{"compound": "uranium nitride chloride", "space_group": "P4/nmm", "system": "Ta on the U site, 1 in 8", "method": "DFT (PBEsol)", "lattice constant a [Å]": 3.807, "lattice constant c [Å]": 6.932, "mean distance from the doped site to its 4 nearest neighbours [Å]": 2.031, "change in volume per atom [%]": -0.973}
{"compound": "Pt₆Zn₃MgSi₂", "space_group": "R3m", "method": "DFT (PBEsol)", "density [g/cm³]": 13.03, "mean distance to the nearest neighbour [Å]": 2.500, "lattice constant a [Å]": 5.390, "lattice constant c [Å]": 22.00, "mean distance from Mg to its 16 nearest neighbours [Å]": 3.033, "mean distance from Zn to its 16 nearest neighbours [Å]": 3.021}
{"compound": "Ni₅Mn", "system": "(10-10) film, about 7 Å thick ({11-20} on the underlying hexagonal axes), with Pt for the outermost Ni", "method": "DFT (PBEsol)", "work function [eV]": 5.4}
{"compound": "CsCl-type AlPt", "system": "(110)-oriented surface, 4.3 Å film", "method": "MEAM (force field)", "surface energy [J/m2]": 1.7}
{"compound": "Ge₈SSe₃Te₄", "space_group": "Pm", "method": "r2SCAN+rVV10", "calculated widest gap near the Fermi level [eV]": 0.632, "calculated gap between filled and empty levels [eV]": 0.632}
{"compound": "Pb₂Pd₆Sc", "space_group": "P6̄2m", "method": "SCAN+rVV10", "density of states within about 0.4 eV of the Fermi level [states/eV per atom]": 0.320}
{"compound": "CuPd₄Sr₂Si₃", "space_group": "P4̄m2", "system": "neutral Cu on the Si site (5-fold site), 30-atom cell", "method": "DFT (r2SCAN)", "density of states within about 0.4 eV of the Fermi level [states/eV per atom]": 0.464}
{"compound": "In₂TaTi", "space_group": "P4/mmm", "method": "SevenNet-0 (machine-learned potential)", "elastic constant C11 [GPa]": 118.2, "elastic constant C12 [GPa]": 122.6, "elastic constant C13 [GPa]": 102.6, "elastic constant C33 [GPa]": 137.7, "elastic constant C44 [GPa]": 35.16}
{"compound": "Ag₂PO₄", "space_group": "Fddd", "system": "S on the P site, 1 in 6", "method": "BEEF-vdW", "density of states within about 0.4 eV of the Fermi level [states/eV per atom]": 0.340}
{"compound": "Al₂Fe₃W₂", "space_group": "R3m", "system": "Co on the Fe site (site 3 of 3), 1 in 12", "method": "optB86b-vdW", "remark": "doubtful: the moment doesn't fit the electron count, so bands are partly filled on this k-mesh", "net spin moment of the cell [μB]": 0.781, "largest spin moment on one atom [μB]": 0.530}
{"compound": "Ir₂ZrHfCa", "space_group": "I4̄m2", "method": "RPA@r2SCAN", "energy of mixing from CaHf2Ir2 and CaZr2Ir2 in the I4/mmm structure [meV/atom]": -0.980}
{"compound": "Ruddlesden-Popper Ba2SnO4", "space_group": "I4/mmm", "method": "rigid-ion Morse (force field)", "volume [Å³/atom]": 16, "experimental value": "volume 16.17 Å³/atom (diffraction)"}
{"compound": "Sr₃BaPBr₅", "space_group": "Imm2", "method": "DFT (r2SCAN)", "hole mass (harmonic mean over directions) [m_e]": 0.984}
{"compound": "LiNiF3", "space_group": "R-3", "system": "neutral Ni vacancy (site 2 of 2), 40-atom cell", "method": "DFT (r2SCAN)", "net spin moment of the cell [μB]": 0.005, "largest spin moment on one atom [μB]": 1.781}
{"compound": "AlGa₂In₄P₇", "space_group": "Cm", "system": "neutral Al on the P site (site 3 of 7), 42-atom cell", "method": "DFT (r2SCAN)", "remark": "doubtful: the moment doesn't fit the electron count, so bands are partly filled on this k-mesh", "net spin moment of the cell [μB]": 1.005, "largest spin moment on one atom [μB]": 0.136}
{"compound": "CoFe₂Ge", "space_group": "F4̄3m", "system": "(110)-oriented surface, 8.0 Å film", "method": "hybrid DFT (HSE06)", "work function [eV]": 4.6}
{"compound": "Mo₂SeTe₃", "space_group": "P2/m", "system": "sheet, 4 layers", "method": "WC", "electron affinity [eV]": 4.2}
{"compound": "VMo₂O₆", "space_group": "P4₂/mnm", "system": "(001)-oriented surface, 12.5 Å film", "method": "DFT (PBEsol)", "density of states within about 0.2 eV of the Fermi level [states/eV per atom]": 0.438, "spin polarisation near the Fermi level [%]": 28.27, "largest spin moment on one atom [μB]": 0.842}
{"compound": "Hf4TiZn5", "space_group": "P4/mmm", "method": "PET-OMAD-S (machine-learned potential)", "bulk modulus [GPa]": 119}
{"compound": "Rh₂Ti", "space_group": "Pnma", "system": "(010)-oriented surface, 8.2 Å film", "method": "r2SCAN+SOC", "work function [eV]": 4.4}
{"compound": "V₂TaN", "space_group": "C2/m", "system": "(010)-oriented surface, 8.7 Å film", "method": "TM", "remark": "doubtful: it includes the strain energy of another functional's geometry", "surface energy [J/m2]": 2.7}
{"compound": "Ni3AuSn6", "space_group": "R-3m", "system": "(11-20) surface, 8.5 Å film", "method": "hybrid DFT (HSE06)", "work function [eV]": 4.6}
{"compound": "SrFe2PAs", "space_group": "I4mm", "system": "Sn substituting for As, 1 in 5", "method": "DFT (PBEsol)", "substitution energy [eV]": 1.7}
{"compound": "Rh₅Ir₄", "space_group": "I4/mmm", "system": "neutral Rh on the Ir site, 27-atom cell", "method": "SCAN+rVV10", "density of states within about 0.4 eV of the Fermi level [states/eV per atom]": 1.063}
{"compound": "SnCa₆O₈", "space_group": "Fm3̄m", "system": "Ga on the Sn site, 1 in 4", "method": "DFT (PBEsol)", "substitution energy [eV]": 2.1}
{"compound": "CdMgSe₂", "space_group": "Cm", "system": "Ag on the Cd site (site 2 of 2), 1 in 8", "method": "DFT (r2SCAN)", "lattice constant a [Å]": 14.18, "lattice constant b [Å]": 4.225, "lattice constant c [Å]": 7.419, "mean distance from the doped site to its 4 nearest neighbours [Å]": 2.629, "change in volume per atom [%]": -0.464}
{"compound": "AlZnPS", "space_group": "R3m", "system": "(112̄0)-oriented surface, 9.6 Å film", "method": "hybrid DFT (HSE06)", "mean distance to the nearest neighbour [Å]": 2.300, "distance between the film's outermost nuclei [Å]": 8.137, "shortest distance between two atoms [Å]": 2.226}
{"compound": "ZnPdSrGe₂", "space_group": "I4̄m2", "method": "MACE-MPA-0 (machine-learned potential)", "formation energy [eV/atom]": -0.6}
{"compound": "pentamolybdenum trisilicide", "space_group": "C2/c", "system": "Li on the Si site (next to 8 Mo and 2 Si), 1 in 12", "method": "DFT (PBEsol)", "density of states within about 0.4 eV of the Fermi level [states/eV per atom]": 0.615}
{"compound": "Zn₄SSe₂Te", "space_group": "I4̄", "system": "neutral Se-site vacancy (site 1 of 2), 32-atom cell, from the pure elements", "method": "DFT (r2SCAN)", "formation energy [eV]": 4.1}
{"compound": "GaCuTa₄", "space_group": "P4/mcc", "method": "DFT (r2SCAN)", "lattice constant a [Å]": 6.260, "lattice constant c [Å]": 5.006}
{"compound": "Hf2VTe6", "space_group": "C2/m", "method": "rVV10", "mean distance from Hf to its 6 nearest neighbours [Å]": 2.897}